Compound, Space group, Case, Method, Result, expt.
UTa2O8, No. 12, -, r²SCAN, electron density of states mass 24 m_e; effective density of conduction states at 300 K 2.9e+21 per cm³; distance to the next conduction band 0.19 eV; hole mass 4.2 m_e; hole density of states mass 11 m_e; effective density of valence states at 300 K 9.5e+20 per cm³, -
AuBi2As, No. 160, -, HSE, theoretical band gap 0.0 eV, -
CoCl2·2H2O, No. 12, -, r2SCAN+U+rVV10, quadrupole coupling size (O) 9.84 MHz; highest NQR line (O) 2.80 MHz; field gradient Vzz (H) 3.74 ×10²¹ V/m²; field gradient's asymmetry (H) 0.14; quadrupole coupling size (H) 0.258 MHz; highest NQR line (H) 0.203 MHz, -
PtTiSe4, P2/m, -, r2SCAN+rVV10, mean Bader charge (Pt) 0.17 e; mean Bader charge (Ti) 1.75 e; mean Bader charge (Se) -0.48 e, -
Sc7In, No. 225, -, r²SCAN, interband ε2 (0.5 eV) 86; interband ε2 (0.75 eV) 64; interband ε2 (1 eV) 42; interband ε2 (1.25 eV) 29; interband ε2 (1.5 eV) 21; interband ε2 (2 eV) 10, -
UW3O11, Pmma, -, r2SCAN+U, plasma frequency 2.70 eV; rms Fermi velocity 7.20 ×10⁵ m/s; resistivity times mean free path 48.7 ×10⁻¹⁶ Ω m²; lowest plasma frequency 0.08 eV; highest plasma frequency 3.49 eV; resistivity times mean free path along best axis 31.2 ×10⁻¹⁶ Ω m², -
C10H4ClNO2S2, No. 62, -, r2SCAN+rVV10, volume 12 Å³ per atom, -
C10H2N4O8Pb3, No. 15, -, r2SCAN+rVV10, "electrons per atom (filled shells, O 2p) 4.7; band centre from the valence band top (filled shells, O 2p) -3.01 eV; electrons per atom (filled shells, N 2p) 3.6; band centre from the valence band top (filled shells, N 2p) -3.96 eV; electrons per atom (filled shells, H 1s) 0.7; band centre from the valence band top (filled shells, H 1s) -6.54 eV", -
double perovskite Ba2MgWO6, -, -, r²SCAN, shear modulus 82.1 GPa; Young's modulus 205 GPa; Poisson ratio 0.25; density 7.20 g/cm³; hydrostatic bulk modulus 136 GPa; universal anisotropy index 0.30, "bulk modulus 137 GPa (powder, high-pressure equation of state)"
V2Ru3Ir3, No. 187, -, r²SCAN, volume 14 Å³ per atom, -
Ba2Ni2Al, No. 15, -, r²SCAN, quadrupole coupling size (Ni) 7.05 MHz; highest NQR line (Ni) 3.58 MHz; field gradient Vzz (Al) -2.04 ×10²¹ V/m²; field gradient's asymmetry (Al) 0.32; quadrupole coupling size (Al) 7.25 MHz; highest NQR line (Al) 2.13 MHz, -
C18H36Cl4N8O6Pt, No. 2, -, HSE, theoretical least direct gap 3.29 eV; theoretical band gap with spin-orbit coupling 3.34 eV; theoretical least direct gap with spin-orbit coupling 3.34 eV, -
SrNi2TeO6, R3, -, r2SCAN+U, "electrons per atom (filled shells, O 2p) 5.1; band centre from the valence band top (filled shells, O 2p) -2.70 eV", -
Ce2AgBr8, No. 12, -, r2SCAN+rVV10, states at the Fermi level per eV per atom of its element (Ag 4d) 0.63; states at the Fermi level per eV per atom of its element (Ce 5d) 0.035; states at the Fermi level per eV per atom of its element (Ce 4f) 3.72; states at the Fermi level per eV per atom of its element (Br 4p) 0.22, -
C5H11GdO8, P21/m, -, r2SCAN+rVV10, energy above hull 74 meV/atom; cohesive energy 4.78 eV/atom; density 2.53 g/cm³, -
Ba2Au2Al6Si3, No. 107, -, r²SCAN, mean interband ε2 from 800 to 2500 nm 37, -
Hf2AlGe3, No. 38, -, r²SCAN, mean Bader basin volume (Hf) 14.7 Å³; mean Bader basin volume (Al) 12.5 Å³; mean Bader basin volume (Ge) 21.3 Å³, -
Ir3Sn4, No. 166, Mössbauer signal from 119Sn nuclei, r²SCAN, mean isomer shift against CaSnO3 or SnO2 1.65 mm/s, -
ScRhIrZn, No. 47, -, r²SCAN, states at the Fermi level per eV per atom of its element (Sc 3d) 0.23; states at the Fermi level per eV per atom of its element (Rh 4d) 0.45; states at the Fermi level per eV per atom of its element (Ir 5d) 0.36; states at the Fermi level per eV per atom of its element (Zn 3d) 0.014, -
Ba2Mg4Sn3Bi, P-4m2, -, r²SCAN, interband ε2 (3 eV) 19; interband ε2 (5 eV) 5.1, -
RbAmO2, P63/mmc, -, r²SCAN, formation energy -2.5 eV per atom, -
KPbPS4, No. 62, -, r2SCAN+rVV10 shifted to the HSE06 gap, refractive index at long wavelengths 2.33; electronic permittivity 5.44; refractive index at 589 nm 2.46; birefringence at long wavelengths 0.089; birefringence at 589 nm 0.125; Abbe number 14, -
Sr3Ni2Ge4, No. 12, -, r²SCAN, nearest neighbours (Ni–Ge) 2.31 Å; nearest neighbours (Sr–Ge) 3.30 Å, -
Ag2S2O7, No. 2, -, r²SCAN, elastic constant (C11) 78.2 GPa; elastic constant (C12) 47.2 GPa; elastic constant (C13) 23.2 GPa; elastic constant (C22) 78.6 GPa; elastic constant (C23) 34.7 GPa; elastic constant (C33) 50.7 GPa, -
NbCo2B4, No. 71, -, r²SCAN, unscreened plasma energy of free electrons 4.25 eV; least unscreened plasma energy over polarisations 3.49 eV; lowest plasmon 23.50 eV; sunlight absorbed by an opaque piece 45 %; daylight through a 10 nm film 21 %; width of hyperbolic range 0.00 eV, -
Ba2Ag3ZnIn4, P-4m2, -, r²SCAN, volume 27 Å³ per atom, -
BaPtZn3, Pm-3m, -, r²SCAN, bulk modulus 71 GPa, -
TlSrInTe3, Cmcm, -, r2SCAN+rVV10, nearest neighbours (In–Te) 2.76 Å; nearest neighbours (Sr–Te) 3.32 Å; nearest neighbours (Tl–Te) 3.52 Å, -
Sr2ZrGeO6, No. 225, -, r²SCAN, bulk modulus 184 GPa, -
V2Ni3Ga, Cmmm, -, r²SCAN, plasma frequency 3.85 eV; rms Fermi velocity 3.34 ×10⁵ m/s; resistivity times mean free path 12.0 ×10⁻¹⁶ Ω m²; lowest plasma frequency 2.73 eV; highest plasma frequency 5.15 eV; resistivity times mean free path along best axis 7.35 ×10⁻¹⁶ Ω m², -
GeF2, No. 62, -, r2SCAN+rVV10, electron density of states mass 1.7 m_e; effective density of conduction states at 300 K 5.3e+19 per cm³; distance to the next conduction band 0.32 eV; hole mass 4.9 m_e; hole density of states mass 8.8 m_e; effective density of valence states at 300 K 6.6e+20 per cm³, -
RhZnGa, No. 12, -, r²SCAN, interband ε2 (3 eV) 12; interband ε2 (5 eV) 10, -